First-principles data

crystal; space group; case; experiment; theory; remark; result
α-quartz O2Si; -; -; band gap 9.0 eV (quartz, approximate); DFT (LDA); -; "theoretical max. energy gap near EF 5.478 eV; theoretical highest occupied to lowest unoccupied eigenvalue gap 5.478 eV"
O6Pb2TiZr; Pmm2, orthorhombic; -; -; PBEsol0; -; "theoretical max. energy gap near EF 4.045 eV; theoretical highest occupied to lowest unoccupied eigenvalue gap 4.045 eV"
O5Ta2; Pmmn, orthorhombic; F replacing O (FO) (site 2 of 3), 5% F; O5Ta2 (phase not stated): band gap 4.0 eV (n-type); DFT (PBE); -; "theoretical max. energy gap near EF 1.953 eV; theoretical highest occupied to lowest unoccupied eigenvalue gap 0.000 eV"
B2NP; P3m1, trigonal; -; -; DFT (LDA); -; "theoretical max. energy gap near EF 0.323 eV; theoretical highest occupied to lowest unoccupied eigenvalue gap 0.323 eV"
BaHf2O6Sr; Cmmm, orthorhombic; neutral Hf vacancy defect (VHf), 30-atom cell; -; DFT (r2SCAN); -; "theoretical max. energy gap near EF 3.481 eV; theoretical highest occupied to lowest unoccupied eigenvalue gap 0.000 eV"
wurtz-stannite CdLi2S4Sn; -; Cl replacing S (ClS) (site 2 of 3), 1 in 16; undoped CdLi2S4Sn (orthorhombic, Pmn21): band gap 3.26 eV; HSE06@PBE; -; "theoretical max. energy gap near EF 1.405 eV; theoretical highest occupied to lowest unoccupied eigenvalue gap 0.897 eV; net magnetic moment of the simulation cell (spin only) 1 μB; highest spin moment of any atom 0.188 μB"
Al4SSeTe2; P3m1, trigonal; Sn replacing Al (SnAl) (site 2 of 4), 1 in 16; -; HSE06+D3(BJ); doubtful: the moment doesn't fit the electron count, so bands are partly filled on this k-mesh; "theoretical max. energy gap near EF 1.182 eV; theoretical highest occupied to lowest unoccupied eigenvalue gap 0.000 eV; net magnetic moment of the simulation cell (spin only) 0.500 μB; highest spin moment of any atom 0.016 μB"
Br2CsLi; P4/nmm, tetragonal; neutral Br vacancy defect (VBr) (6-fold site), 32-atom cell; -; DFT (PBE); -; "theoretical max. energy gap near EF 3.254 eV; theoretical highest occupied to lowest unoccupied eigenvalue gap 0.183 eV"
C; I4_1/amd, tetragonal; under -1% of biaxial strain in the (001) plane; unstrained C (diamond, Fd-3m): band gap 5.5 eV (300 K); GFN1-xTB (tight binding); -; "theoretical max. energy gap near EF 5.966 eV; theoretical highest occupied to lowest unoccupied eigenvalue gap 5.966 eV"
GaInN4Y2; P-42m, tetragonal; neutral In-on-Ga antisite (InGa), 32-atom cell; -; DFT (LDA); -; "theoretical max. energy gap near EF 0.443 eV; theoretical highest occupied to lowest unoccupied eigenvalue gap 0.443 eV"
AlGaIn2P4; Cm, monoclinic; under -2% of biaxial strain in the (001) plane (on the ordered crystal's own axes); unstrained Al0.25Ga0.25In0.5P (alloy, F-43m): band gap 2.25 eV (disordered alloy, at direct-indirect crossover composition); DFT (LDA); -; "theoretical max. energy gap near EF 1.087 eV; theoretical highest occupied to lowest unoccupied eigenvalue gap 1.087 eV"
ceria (CeO2); -; N replacing O (NO), 1 in 16; undoped CeO2 (Fm-3m): band gap 3.2 eV (bulk); DFT (PBE); -; "theoretical max. energy gap near EF 1.366 eV; theoretical highest occupied to lowest unoccupied eigenvalue gap 0.000 eV"
Al4SiO8; C2/m; -; Al4SiO8 (mullite, Pbam): band gap 7.7 eV (single crystal, 2:1-mullite); PBE+D3(BJ); -; "theoretical max. energy gap near EF 4.625 eV; theoretical highest occupied to lowest unoccupied eigenvalue gap 4.625 eV"
HfO4Zr; P-4m2, tetragonal; Y replacing Hf (YHf), 12.5% Y; -; rVV10; doubtful: the cells may be in different spin or electronic states, so their differences needn't come from the stated change; theoretical max. energy gap near EF 4.163 eV
Ge3N8Si3; Pm, monoclinic; C replacing N (CN) (site 7 of 8), 1 in 16; -; DFT (PBE); -; "theoretical max. energy gap near EF 1.865 eV; theoretical highest occupied to lowest unoccupied eigenvalue gap 0.655 eV"
Al6AsP3Sb2; C2, monoclinic; neutral As-on-Sb antisite (AsSb), 36-atom cell; -; DFT (PBE); -; "theoretical max. energy gap near EF 0.916 eV; theoretical highest occupied to lowest unoccupied eigenvalue gap 0.916 eV"
half-Heusler LiNZn; -; -; band gap 1.91 eV (at an unstated temperature); DFT (PBE); -; "theoretical max. energy gap near EF 0.532 eV; theoretical highest occupied to lowest unoccupied eigenvalue gap 0.532 eV"
GeSi2O6; C2; neutral O vacancy (site 1 of 3), 36-atom cell; -; HSE06@PBE; -; "theoretical max. energy gap near EF 6.150 eV; theoretical highest occupied to lowest unoccupied eigenvalue gap 6.150 eV"
Al5As3GaP3; P3m1, trigonal; neutral P-on-As antisite (PAs) (site 2 of 3), 48-atom cell; -; hybrid DFT (HSE06); -; "theoretical max. energy gap near EF 1.954 eV; theoretical highest occupied to lowest unoccupied eigenvalue gap 1.954 eV"
C7Si; P-43m, cubic; P replacing C (PC) (next to 3 C and 1 Si), 1 in 28; -; DFT (PBE); -; "theoretical max. energy gap near EF 2.112 eV; theoretical highest occupied to lowest unoccupied eigenvalue gap 0.000 eV"
Pb2SeTe; R-3m, rhombohedral; neutral Te-on-Se antisite (TeSe), 28-atom cell; undoped PbSe0.5Te0.5 (alloy, Fm-3m): band gap 0.3 eV (300 K, optical gap); HSEsol; -; "theoretical max. energy gap near EF 0.949 eV; theoretical highest occupied to lowest unoccupied eigenvalue gap 0.949 eV"
Ge4S2SeTe; Pm, monoclinic; -; -; DFT (r2SCAN); -; "theoretical max. energy gap near EF 0.887 eV; theoretical highest occupied to lowest unoccupied eigenvalue gap 0.887 eV"
tetragonal perovskite O3PbTi; -; -; -; hybrid DFT (HSE06); -; "theoretical max. energy gap near EF 3.210 eV; theoretical highest occupied to lowest unoccupied eigenvalue gap 3.210 eV"
ZrC; P63mc; Sn substituting for Zr (site 1 of 3), 1 in 18; -; HSE06@PBE; -; "theoretical max. energy gap near EF 1.355 eV; theoretical highest occupied to lowest unoccupied eigenvalue gap 1.355 eV"